Formula & Space group & System & Theory & Remark & Result & expt. \\
\hline
Ga$_2$TeSe & Cm & - & LDA & - & reciprocal of the direction-averaged inverse hole effective mass 0.282 m_0 & - \\
L10 NiPt(110) surface & P4/mmm & slab thickness = 7.6 Å & EAM (force field) & - & surface energy per unit area 2.48 J/m² & - \\
rocksalt YN(110) surface & Fm$\bar{3}$m & slab thickness = 6.9 Å & HSE06@PBE & - & valence band maximum below the vacuum level 3.55 eV & - \\
Hg$_2$SeTe(11$\bar{2}$0) surface & P3m1 & slab thickness = 6.9 Å & PBE & - & valence band maximum below the vacuum level 5.39 eV & - \\
rutile SnO2 & P42/mnm & - & PBEsol+D3 & - & calculated minimum direct energy gap 0.972 eV & band gap 3.6 eV (300 K, optical) \\
PdPt$_3$Ge$_2$Si$_2$ & Pm & - & PET-OMat-S (machine-learned potential) & - & bulk modulus K 150 GPa & - \\
Bi$_4$O$_4$Cl$_3$Br & Amm2 & V$_\text{Bi}^{0}$ (site 2 of 3), 24-site supercell, all Δμ = 0 relative to the elemental phases & PET-OMat-S (machine-learned potential) & - & formation enthalpy 6.86 eV & - \\
Mg$_5$S$_3$Se$_2$(11$\bar{2}$0) surface & R3m & slab thickness = 6.2 Å & HSE06 & - & valence band maximum below the vacuum level 6.70 eV & - \\
InGaS$_2$ & R3m & nanosheet, number of layers: 1 & LDA & - & reciprocal of the direction-averaged inverse hole effective mass 3.329 m_0 & - \\
Sr$_2$HfZrO$_6$ & C2/m & - & PBE & - & crystallographic density D$_x$ 6.378 g/cm³; average distance from each atom to its closest neighbor 2.185 Å; lattice parameter along the a axis 10.09 Å; b 5.852 Å; lattice constant c 5.859 Å; conventional-cell β 125.5 deg & - \\
YAl$_4$N$_5$ & R$\bar{3}$m & C$_\text{N}$ (site 1 of 3), with 5% carbon & PBEsol & - & lattice parameter along the a axis 2.993 Å; lattice constant c 36.79 Å; mean dopant–neighbour distance over the 6 closest atoms 2.199 Å; atomic volume change ΔΩ/Ω$_0$ 0.613 % & - \\
AgCuIn$_4$ & I422 & - & PET-OMAD-S (machine-learned potential) & - & min. optical phonon freq. at Γ (imag. as negative) 59.33 cm^-1 & - \\
PdSn & Pnma & (001) surface, 6.3 Å film & PBE & - & E$_{vac}$ − E$_F$ 4.23 eV & - \\
HfZrO4 & Pmmn & (100) surface, 7.1 Å film & HSE06@PBE & - & calculated minimum direct energy gap 5.484 eV & - \\
Cu$_2$GaAlO$_4$(11$\bar{2}$0) surface & P$\bar{3}$m1 & slab thickness = 5.9 Å & PBEsol & - & valence band maximum below the vacuum level 4.91 eV & - \\
Si$_6$As$_5$P & - & nanosheet & PBEsol & doubtful & conduction band minimum below the vacuum level 4.01 eV & - \\
rocksalt HfC(110) surface & Fm$\bar{3}$m & slab thickness = 9.7 Å & LDA & - & average distance from each atom to its closest neighbor 2.200 Å; film thickness measured between the outermost atomic centers 7.927 Å; minimum nearest-neighbour distance 2.147 Å & - \\
In$_5$AlAs$_6$ & P3m1 & Pb$_\text{In}$ (site 1 of 5), 1 out of 15 & MACE-MPA-0 (machine-learned potential) & - & ΔE$_{sub}$ 0.98 eV & - \\
Mn2P & P-62m & - & PBE & - & lattice parameter along the a axis 6.072 Å; lattice constant c 3.258 Å & a = 6.09 Å (Fe2P type (C22), X-ray diffraction) \\
Be24HfMn & C2/m & neutral Be vacancy (site 1 of 10), 26-atom cell, from the pure elements & MACE-MPA-0 (machine-learned potential) & - & formation enthalpy 1.90 eV & - \\
Ca$_2$GeSn$_3$O$_6$ & Cm & - & LDA & doubtful: it includes the strain energy of another functional's geometry & CaSnO$_2$–GeSnO$_2$ mixing energy (P4mm endmembers as reference) -22.08 meV atom⁻¹ & - \\
MnO & R$\bar{3}$m & - & HSE06 & - & calculated maximum gap around the Fermi energy 2.955 eV; calculated HOMO-LUMO energy gap ΔE$_{HL}$ 2.955 eV; maximum local spin moment 4.518 Bohr magnetons & ordered moment 4.61 μB (for Mn, 2 K, neutron powder diffraction); MnO (Fm-3m): band gap 3.9 eV \\
KRbNO$_8$Br & F222 & - & vdW-DF & - & average volume per atom 16.8 Å^3/atom & - \\
Ta & - & (110) film, about 14 Å thick, with Mo for the outermost Ta & PBEsol & - & calculated band gap E$_g$ 0.00 eV & - \\
WMo(100) surface & Cmmm & slab thickness = 6.3 Å & PBEsol & - & surface energy per unit area 3.94 J/m² & - \\
VSnSe$_4$ & P2/m & nanosheet, number of layers: 1 & vdW-DF-cx & - & E$_{vac}$ − E$_F$ 5.43 eV & - \\
NbW$_2$SnS$_8$ & P$\bar{6}$m2 & V$_\text{W}^{0}$, supercell of 36 atoms & rSCAN & - & density of electronic states g(E) within roughly 0.4 eV on either side of the Fermi level 0.256 states/eV per atom & - \\
zincblende ZnS(110) surface & F$\bar{4}$3m & slab thickness = 13.3 Å & PBEsol & - & conduction band minimum below the vacuum level 3.70 eV & electron affinity 3.8 eV ((110) face, photoemission ionisation energy minus band gap) \\
CdAl$_2$HfO$_6$ & P$\bar{3}$m1 & Ag$_\text{Cd}$, 1 out of 4 & PBE & - & total magnetization of the cell 0.999 Bohr magnetons; maximum local spin moment 0.433 Bohr magnetons & - \\
Sn$_5$Si$_7$ & P1 & V$_\text{Si}^{0}$ (site 1 of 7), supercell of 24 atoms & PBEsol & - & calculated HOMO-LUMO energy gap ΔE$_{HL}$ 0.000 eV & - \\
ordered Cd0.25Zn0.75Se0.25S0.25Te0.5 & No. 8 & Cl incorporated on the S sublattice, 1 in 4 & LDA & doubtful: it includes the strain energy of another functional's geometry & ΔE$_{sub}$ 1.08 eV & - \\
K2Ag2SiGeO6 & C2 & - & PBEsol & - & avg. distance from Si to its 5 NNs 1.763 Å; avg. distance from Ge to its 5 NNs 1.867 Å & - \\